Calculated properties

formula; space group; system; functional; remark; result; experimental value
Hf6Co3NiSi6; Cm; -; SevenNet-l3i5 (machine-learned potential); -; atomic volume 15.2 Å3/atom; -
BN; F-43m; (110) surface, thickness t = 5.1 Å; PBE; doubtful: it includes the strain energy of another functional's geometry; surface energy per unit area 2.71 J/m^2; -
MoAl5; P-1; neutral Al vacancy (next to 10 Al and 2 Mo), 36-atom cell; r2SCAN; -; "average outward movement of the atoms coordinating the defect site -0.061 angstrom; maximum atomic displacement in the host lattice 0.222 angstrom"; -
LaSbTe; P4/nmm; -; PBEsol; -; atomic volume 30.1 Å3/atom; -
ordered NiGe₀.₅Si₀.₅; Pmm2; (110) surface, thickness t = 6.8 Å; PBEsol; -; computed E_gap 0.00 eV; -
Co₃Ge₂; P-6m2; (11-20) surface, thickness t = 5.9 Å; PBE; -; magnetic moment 0.58 Bohr magnetons per atom; -
Sc2Ge2S5; P-3m1; -; PET-MAD-S 1.6 (machine-learned potential); doubtful: it includes the strain energy of another functional's geometry; formation energy -1.27 eV atom⁻¹; -
CdTeMoO₆; P-42₁m; -; PBE+D3(BJ); -; atomic volume 14.1 Å3/atom; volume = 14.07 Å³/atom (293 K, diffraction)
CdCl₂; P-4m2; 2D slab, 2 layers thick; PBE+D3(BJ); -; EA 4.55 eV; -
IrMo; P-6m2; neutral Nᵢ, supercell of 36 atoms, under molybdenum-rich conditions; MACE-MPA-0 (machine-learned potential); -; ΔE_f 1.13 eV; -
Ta2PdS6; C2/m; neutral S vacancy (site 1 of 3), 27-atom cell, from the pure elements; PET-OMAD-S (machine-learned potential); doubtful: it includes the strain energy of another functional's geometry; ΔE_f 1.68 eV; -
ZrHf₂SeS₅; -; neutral Hf(Zr) in a sheet, 36-atom cell, μ_i = μ_i(pure element); PBE; doubtful: it includes the strain energy of another functional's geometry; ΔE_f -0.21 eV; -
ZnSe; -; (110) film, about 8 Å thick, with S for the outermost Se; LDA; -; E_vac − E_VBM 6.09 eV; -
Ge7C; P3m1; Si substituting for Ge (site 5 of 7), 1 in 28; PBEsol; -; substitution energy -0.32 eV; -
α-KHF₂; I4/mcm; neutral V(K), 32-atom cell, μ_i = μ_i(pure element); BLYP; -; ΔE_f 6.92 eV; -
ordered In₀.₅Al₀.₅P₀.₅Sb₀.₅; R3m; neutral V(P), 28-atom cell, μ_i = μ_i(pure element); PBE; -; ΔE_f 2.68 eV; -